{"formula": "BaCdAsF", "sg": "#129", "measured": "a = 4.401 Å (powder)", "xc": "r²SCAN", "lattice constant a [Å]": 4.426, "density [g/cm³]": 6.083, "mean distance to the nearest neighbour [Å]": 2.721}